| Crystal | Symmetry | Case | Theory | Remark | Result | expt. |
|---|---|---|---|---|---|---|
| rock-salt SrO | Fm-3m | - | r²SCAN | - | average electron effective mass 0.51 m_e | electron mass = 0.77 m_e (polaron, Hall mobility) |
| Mg2GdCu | I4/mmm | - | r²SCAN | - | aggregate compressional wave velocity V$_P$ 3.655 km/s; polycrystalline transverse sound velocity 1.758 km/s; elastic-constant Debye temperature T$_D$ 214.7 K | - |
| Nb$_3$Co$_3$GeSi$_2$ | P$\bar{6}$ | - | GGA-PBEsol | - | average volume per atom 13.3 Å3/atom | - |
| ZnGeO$_3$ | Cmcm | - | HSE | - | calculated bandgap energy 3.55 eV | - |
| V$_2$GaS$_4$ | I4$_1$/amd | -1% uniaxial strain along [110] | PBEsol+DMFT | - | calculated bandgap energy 0.00 eV | - |
| Sc4CAs2 | I4/mmm | - | GGA-PBEsol | - | bulk modulus B$_0$ 98 GPa | - |
| Hg$_3$GeO$_4$ | P1 | -0.75% biaxial strain in the (100) plane | LDA | - | average electron effective mass 0.58 m_e | - |
| Ga$_4$NP$_2$As | Pmm2 | on the lattice of Al4NP2As | GGA-PBEsol | - | directionally averaged hole effective mass (harmonic mean) 0.166 m_e | - |
| PbGe$_3$C$_2$ | P3m1 | - | GGA-PBEsol | - | average volume per atom 17.7 Å3/atom | - |
| W2Mo2SeTe7 | P3m1 | - | TASK | - | calculated direct gap E$_g$,dir 0.499 eV | - |
| double perovskite WCoCa2O6 | - | spins ferromagnetic | r²SCAN | - | lattice parameter along the a axis 5.402 Å; b lattice parameter 5.581 Å; length of lattice vector c 9.388 Å; crystallographic density D$_x$ 5.983 g/cm3; mean NN distance 2.023 Å; conventional unit cell angle β 124.8 ° | WCoCa2O6 (P21/c): a = 5.425 Å (powder diffraction, on the paper's own axes) |
| ScAuSn$_5$ | P4/mmm | - | GGA-PBEsol | doubtful | DOS within ~0.2 eV of E$_F$ 0.540 states/eV per atom | - |
| Pt$_4$Au$_2$InGa | P4/mmm | - | GGA-PBEsol | - | average volume per atom 15.9 Å3/atom | - |
| Pd2Cu3 | I4/mmm | - | EAM (force field) | doubtful: it relaxed to a cell whose proportions differ from the given one's by over 8% | lowest Γ-point phonon frequency excluding acoustic modes (imaginary reported as negative) 108.9 cm^-1 | - |
| TiAl3-type VPt$_3$ | - | spins alternating (101) planes | GGA-PBEsol | - | DOS within ~0.4 eV of E$_F$ 1.009 states/eV per atom; maximum atom-resolved spin moment 0.000 μ_B; relative energy vs. FM start 3.22 meV per V atom | VPt3 (phase not stated): ordered moment = 1 μB (for V, 1.7 K, atomically ordered) |
| Sr$_2$SH$_2$ | P$\bar{3}$m1 | +2.25% shear strain between [1-100] and [0001] | vdW-DF-cx | - | E$_{strain}$ 1.074 meV atom⁻¹; shearing stress 0.732 GPa | - |
| 2H beta-GaSe | - | - | r²SCAN+D3(BJ) | - | calculated bandgap energy 1.44 eV | band gap = 2.09 eV (hexagonal) |
| C$_3$H$_6$N$_2$S | P2$_1$/c | at 2 GPa | HSE06+D3(BJ) | doubtful: the cell isn't fully relaxed | calculated direct gap E$_g$,dir 4.757 eV | - |
| Fe$_2$Au$_5$Si | Pbam | - | HSE | not the ground state | calculated bandgap energy 0.00 eV | - |
| Y2GeO5 | C2/c | - | SevenNet-0 (machine-learned potential) | - | average volume per atom 14.7 Å3/atom | volume = 14.09 Å³/atom (300 K, diffraction) |
| Mg$_2$CoCu$_3$O$_6$ | Pm | spins up-up-down | HSE | doubtful: the run may have ended in a false, metastable or unconverged electronic or spin state | maximum atom-resolved spin moment 2.595 μ_B | - |
| C$_6$H$_6$BIO$_2$ | P$\bar{1}$ | - | PBEsol+D3 | - | average electron effective mass 1.83 m_e | - |
| KCaHgSb | P$\bar{4}$3m | - | GGA-PBEsol | - | second-order elastic constant C$_{44}$ 19.29 GPa; Voigt-Reuss-Hill Poisson ratio ν$_{VRH}$ 0.217; aggregate compressional wave velocity V$_P$ 3.095 km/s; polycrystalline transverse sound velocity 1.861 km/s; elastic-constant Debye temperature T$_D$ 196.9 K | - |
| Hg$_3$SeTe$_2$ | Cc | - | GGA-PBEsol | - | formation energy per atom -0.16 eV/atom | - |